Formula	Symmetry	System	Functional	Remark	Result	measured
MgCuP	Pnma	-	HSEsol	-	calculated lowest direct bandgap 1.363 eV	-
Cr2Cu2C	P4/mmm	-	WC	not the ground state; doubtful	calculated band gap 0.0 eV	-
W5N6	P63/mcm	-	WC	-	D(E) averaged from about 0.4 eV below to about 0.4 eV above EF 0.159 states/eV per atom	-
Al2Ga5P2As5	R3m	+3% uniaxial deformation along [1-100]	GFN1-xTB (tight binding)	-	strain energy Es 5.381 meV/atom; uniaxial tensile stress (negative in compression) 2.514 GPa	-
Cs2SnI6	Fm-3m	-1% biaxial strain in the (110) plane	HSE06@PBE	-	calculated band gap 0.9 eV	-
ordered Sn0.5Ge0.5Se	R-3m	biaxially strained by +1% in the (0001) plane	DFT (PBE)	-	strain energy Es 1.384 meV/atom; average of the two in-plane principal stresses (tension taken as positive) 0.862 GPa	-
Mg3P2	P-3m1	-0.5% biaxial strain in the (0001) plane	DFT (PBEsol)	-	lowest Γ-point phonon frequency excluding acoustic modes (imaginary reported as negative) 165.6 cm-1; ε∞ (isotropic average) 9.271; directionally averaged long-wavelength refractive index 3.045	-
ordered InSe0.25S0.75	Pm	[001]–[010] shear strain: +1.2%	DFT (PBE)	doubtful: it relaxed to a cell whose proportions differ from the given one's by over 8%	directionally averaged hole effective mass (harmonic mean) 0.689 m0; strain energy Es 0.178 meV/atom; shear stress τ 0.178 GPa	-
cuprite (red copper oxide)	-	-	PET-MAD-S 1.6 (machine-learned potential)	-	average volume per atom 13 Å³/atom	volume = 12.97 Å³/atom (diffraction)
HfSiC2	P63mc	+1.6% biaxial (0001) strain at constant perpendicular cell length	mBJ	doubtful: the k-points may have missed a band edge, or a crossing of bands	CBM effective mass 0.72 m0	-
Ti3ZrGe4Si4	C2	+0.5% uniaxial deformation along [001]	DFT (r2SCAN)	-	D(E) averaged from about 0.4 eV below to about 0.4 eV above EF 0.344 states/eV per atom; strain energy Es 0.356 meV/atom; uniaxial tensile stress (negative in compression) 1.555 GPa	-
dihafnium nitride (Hf2N)	P42/mnm	+3% uniaxial deformation along [001]	CHGNet 0.3.0 (machine-learned potential)	-	strain energy Es 5.053 meV/atom; uniaxial tensile stress (negative in compression) 3.285 GPa	-
SiGe3O8	Immm	-	DFT (LDA)	-	directionally averaged hole effective mass (harmonic mean) 1.238 m0	-
Ca2TiSiO6	P4/mmm	+1% uniaxial strain along [110], other dimensions held	DFT (PBEsol)	-	⟨dNN⟩ 1.970 Å; shortest center-to-vertex distance in the O coordination polyhedron 1.717 Å; longest O–neighbour distance in the first coordination sphere 1.883 Å	-
IrMo2ZrSi4	Pm	-	PET-OMat-S (machine-learned potential)	-	lowest Γ-point phonon frequency excluding acoustic modes (imaginary reported as negative) 85.64 cm-1	-
In2GaAlO6	P-6m2	-1.5% biaxial strain in the (0001) plane	DFT (PBE)	-	calculated lowest direct bandgap 2.037 eV	-
NbZrHfN3	I4mm	biaxially strained by -1% in the (110) plane	DFT (PBEsol)	-	average volume per atom 11 Å³/atom	-
AgIn5Te3	P-62m	-	DFT (PBE)	doubtful: it includes the strain energy of another functional's geometry	formation energy per atom 0.0 eV atom⁻¹	-
Ti2PbSrS6	P4/mmm	under 2 GPa	DFT (PBEsol)	-	average volume per atom 20 Å³/atom	-
MnRuLa2O6	Fm-3m	-	DFT (LDA)	-	compression modulus 215 GPa	-
Ni2Pt2GeSi3	P4mm	biaxially strained by -1% in the (001) plane	DFT (PBE)	-	average volume per atom 14 Å³/atom	-
AlNi3Pd3Fe	P-4m2	-	DFT (PBE)	-	net magnetic moment μ 0.6 μ_B/atom	-
BiWBr	P-6m2	-	DFT (LDA)	-	calculated band gap 0.0 eV	-
2H-tungsten(IV) selenide	-	+2% uniaxial deformation along [11-20]	CHGNet 0.3.0+D3(BJ) (machine-learned potential)	-	lowest Γ-point phonon frequency excluding acoustic modes (imaginary reported as negative) 16.89 cm-1	-